OFR2 gives PPbSr (P4/nmm) (remark: doubtful: it includes the strain energy of another functional's geometry) a formation energy of -0.77 eV per atom.
r²SCAN predicts that LaAg3Zn2 (P6/mmm) (on the lattice of LaPt3Zn2) has a mean distance to the nearest neighbour of 2.674 Å and a mean distance from the Ag site to its 8 nearest neighbours of 2.680 Å.
In experiments on TaB2 (P6/mmm), the resistivity is 14 μΩ cm (298 K, probably sintered sample). r²SCAN predicts that hexagonal tantalum diboride has a resistivity at 300 K of 12.0 μΩ cm.
r²SCAN predicts that Mg2N3V (C2/c) has a density of 3.520 g/cm³, a mean distance to the nearest neighbour of 1.903 Å, a lattice constant a of 9.305 Å, a lattice constant b of 5.967 Å, a lattice constant c of 5.461 Å and a β of the conventional cell of 118.2 °.
LMBJ gives AsAuBaSr (F-43m) a mean electron effective mass of 0.18 electron masses.
PBEsol gives BaCdLa2O5 (Immm) a computed band gap of 1.70 eV.
optB88-vdW gives Ag3Ca2 (Immm) (using the Ca2Pd3 cell parameters) a density of states within about 0.2 eV of the Fermi level of 0.527 states/eV per atom.
PBEsol predicts that Fe5MnP (P4/mmm) (remark: doubtful) has a net magnetic moment of 0.67 μB per atom.
LAK gives B4Hf3 (Immm) a density of states within about 0.2 eV of the Fermi level of 0.252 states/eV per atom.
r²SCAN gives Br6GePbTl2 (R3) a density of 5.288 g/cm³, a mean distance to the nearest neighbour of 2.877 Å, a lattice constant a of 8.070 Å, a lattice constant c of 19.51 Å and a mean distance from the Ge site to its 6 nearest neighbours of 2.850 Å.
OFR2 predicts that La2Rb2SSe3 (P3m1) (using the Cs2La2SSe3 cell parameters) has a computed band gap of 2.40 eV.
HSE06+D3(BJ) predicts that BrCl2Ti (P1) has a largest spin moment on one atom of 0.879 μB.
MACE-MPA-0 (machine-learned potential) gives ZnTl2SnP4 (I-42m) a volume of 25.4 Å³ per atom.
AM05 predicts that BaCaSe4Sr2 (P2/m) (-1% axial strain in the [100] direction) has a volume of 30.4 Å³ per atom.
As measured, AlPO4 (P3221) has a formation enthalpy of -1734 kJ/mol (298.15 K, HF solution calorimetry of Juza et al.). LDA predicts that aluminum phosphate (Cmcm) (remark: doubtful: it includes the strain energy of another functional's geometry) has a formation energy of -2.99 eV per atom.
SevenNet-0 (machine-learned potential) gives Sn3Ge2Pb (I-4m2) a formation energy of 0.10 eV per atom.
r²SCAN gives Al3Ga4InN8 (R3m) a mean electron effective mass of 0.26 electron masses.
PET-MAD-S 1.6 (machine-learned potential) gives Hf2ZrRh (P4/mmm) (+1.6% uniaxial strain along [110]) a lowest optical phonon at the zone centre (negative if imaginary) of 80.87 cm⁻¹.
PBEsol predicts that strontium carbonate (Ama2) has a mean electron effective mass of 0.81 electron masses.
r²SCAN gives CrHf2Mn3 (R-3m) (+0.75% axial strain in the [1-100] direction) (remark: doubtful; without LO-TO splitting) a highest zone-center phonon frequency of 340 cm⁻¹.
r²SCAN predicts that PtSSi (Pca2_1) (remark: without LO-TO splitting) has a highest zone-center phonon frequency of 452 cm⁻¹.
PBEsol on HSE06 bands + spin-orbit coupling predicts that BInPSb (R3m) (remark: doubtful) has a hole mobility at 300 K (along c) of 369.6 cm²/(V s) and a hole mobility at 300 K (along the stress) of 369.6 cm²/(V s).
Measurements on YCo4Ga (alloy, P6/mmm) find an ordered moment of 0.9 μB (for Co, 293 K, neutron powder diffraction). AM05 predicts that YCo4Ga (F-43m) has a density of states within about 0.2 eV of the Fermi level of 1.475 states/eV per atom, a spin polarisation near the Fermi level of -62.37 % and a largest spin moment on one atom of 1.227 μB.
r²SCAN gives B19 IrMo ((001) in-plane biaxial strain of +2%) a density of states within about 0.2 eV of the Fermi level of 0.658 states/eV per atom, a mean Fermi velocity of 5.865 10⁵ m/s, an energy relative to the unstrained cell of 24.41 meV/atom and a mean in-plane stress, positive in tension of 12.58 GPa.
PBEsol gives ordered AlSb0.25As0.75 (P-43m) a formation energy of -0.33 eV per atom.
BEEF-vdW predicts that Al6CoZn2 (P-62m) has a formation energy of -0.11 eV per atom.
PBEsol gives Be3MgS2Te2 (Amm2) (remark: doubtful) a static dielectric constant of 9.3.
AM05 gives CuRu (Amm2) a volume of 12.4 Å³ per atom.
optB86b-vdW predicts that Cu3Ru (Cmmm) (remark: doubtful) has a mean Fermi velocity of 5.484 10⁵ m/s.
vdW-DF-cx predicts that BaIrLa2 (R3m) has a volume of 36.1 Å³ per atom.
WC gives GeNb2Ni2Si (P4mm) a density of states within about 0.2 eV of the Fermi level of 0.829 states/eV per atom.
PBEsol+D3 predicts that BeS3TeZn3 (Cm) (remark: doubtful: it includes the strain energy of another functional's geometry) has an energy of mixing from BeZn3Te4 and BeZn3S4 in the I-42m structure of 42.54 meV/atom.